crystal, space group, system, expt., functional, result
BaCuSi2O6, I4/mmm, -, "BaCuSi2O6 (I41/acd): volume = 14.07 Å³/atom (293 K, diffraction)", r²SCAN, volume 13.9 Å³ per atom
orthorhombic Ca2TiO4, Pbam, -, -, r²SCAN, volume 12.1 Å³ per atom
In2Se3, R3m, -, In2Se3 (P63/mmc): density = 5.67 g/cm³; In2Se3 (phase not stated): cohesive energy = 3.05 eV per atom (heats of formation), r2SCAN+rVV10, density 5.67 g/cm³; energy above competing phases -27 meV/atom; cohesive energy 3.34 eV/atom
tetragonal cadmium silicon diphosphide, I-42d, point defect Ag_{Cd}, -, "r2SCAN+rVV10, against HSE06's band edges", "defect's deepest level, from the nearer band edge 0.59 eV; Ag's acceptor level above the valence-band top 0.59 eV"
orthorhombic Sr3GaO, Imma, -, -, r²SCAN, formation energy -1.38 eV per atom
triclinic In17CmAs6Se36, P1, -, -, r2SCAN+rVV10, bulk modulus 26 GPa
MgFeGe2, Pbam, (100) surface, -, r²SCAN, work function 3.90 eV
cubic Li3Rh4AgCd4Sn4, P-43m, -, -, r2SCAN+rVV10, volume 17.1 Å³ per atom
tetragonal Zr3Ru2Pb2(001) surface, I4/mmm, -, -, the study of adsorption in HSE06 (starting from r2SCAN's structures), adsorption energy of H by HSE06 0.39 eV
monoclinic Rb4AsCl3, P2_1, -, -, HSE, calculated least direct gap 1.37 eV
Ta3Pd2S6, P63/mmc, -, -, r²SCAN, density 7.82 g/cm³; energy above competing phases 65 meV/atom; cohesive energy 5.48 eV/atom; states at Fermi level 0.77 per eV per atom
monoclinic Cs2GaTaSe4S, C2, -, -, DD-r2SCANH with spin-orbit coupling, calculated band gap 1.34 eV
LiAl5Sb4Te2, Cm, -, -, r2SCAN+rVV10, density 4.19 g/cm³; energy above competing phases 41 meV/atom; cohesive energy 3.44 eV/atom
hexagonal ordered Cd0.0625Zn0.9375, P-6m2, -, -, r2SCAN+rVV10, net magnetic moment 0.00 μB per atom
monoclinic AuTaNb2O8, C2/c, -, -, r²SCAN, shear modulus 27 GPa; Young's modulus 69 GPa
K12BaY13BiS25, P1, -, -, r²SCAN, calculated band gap 1.53 eV